Calculated properties

Compound & Space group & Case & observed & Theory & Result \\
\hline
orthorhombic BaCu$_2$Se$_2$ & - & - & thermal conductivity 1.06 W/(m K) (polycrystal, 97% dense, 303 K, laser flash), thermal conductivity 0.68 W/(m K) (polycrystal, 94% dense, 295 K, laser flash) & r2SCAN+rVV10 & a-axis lattice thermal conductivity at 300 K (r2SCAN, phonon BTE) 0.75 W/mK; r2SCAN lattice thermal conductivity κ$_L$ in the b direction at 300 K from the phonon Boltzmann equation 1.01 W/mK; c-axis lattice thermal conductivity at 300 K from the Boltzmann transport equation with r2SCAN 0.81 W/mK; phonon mean free path at which the normalized cumulative κ$_L$ reaches 0.5 (BTE with r2SCAN, T = 300 K) 13.4 nm; directionally averaged lattice thermal conductivity κ$_l$ at 300 K for a monoisotopic composition (Peierls–Boltzmann equation, r2SCAN) 0.86 W/mK; fractional four-phonon contribution to the inverse lifetime of heat-carrying phonons at 300 K from Boltzmann transport theory at the r2SCAN level 14.0 % \\
SmAlO3 & Pnma & - & - & the Hubbard-I limit (on PBEsol, with multiplets scaled to measurement) & Hubbard-I f-ion valence 3; energy to transfer an electron from the valence band to the f shell (Hubbard-I) 4.2 eV \\
Dy2Fe14Al3 & R-3m & - & - & Meep, on r2SCAN & wire-grid polarizer extinction ratio at 248 nm 19.3 dB; 248 nm transmittance as a wire-grid polarizer 43 % \\
Li3Ni4SbO8 & C2/m & - & - & Boltzmann equation in r2SCAN+U & r2SCAN+U average phonon linewidth-to-frequency ratio at 300 K 7.6 % \\
BiTaO$_4$ & Pnna & temperature: 600, bands: hse06, doping: 19 & - & Boltzmann transport at a constant relaxation time (r2SCAN's bands fitted to HSE06's, with spin-orbit coupling) & CRTA Seebeck coefficient α at n$_h$ = 10¹⁹ cm⁻³ and T = 600 K 583 μV/K; hole conductivity effective mass at 600 K and a carrier concentration of 10¹⁹ cm⁻³ 3.20 mₑ; N$_v$*K* for 10¹⁹ holes/cm³ at T = 600 K 1.7; power factor S²σ at optimal hole doping at 600 K for a relaxation time of 10 fs 31.5 μW/(cm K²); p-type PF_max (best axis, 600 K, τ = 10 fs) 39.4 μW/(cm K²); ratio of the maximum p-type power factor along the best axis to the worst-axis power factor at the same carrier concentration and 600 K 1.5 \\
Mg$_2$Ga$_2$Te$_2$S$_3$ & P-3m1 & temperature: 600, bands: hse06, carriers: holes, doping: 19 & - & r2SCAN's bands fitted to HSE06's (without spin-orbit coupling) & HSE06 bandgap used in the calculation 2.27 eV \\
Sn$_3$Te & P4/mmm & - & - & r2SCAN+rVV10 & enthalpy of formation -0.07 eV per atom \\
V$_2$SnC MAX phase (10-12) & - & - & - & GGA-PBEsol & surface energy per unit area 1.80 J/m2 \\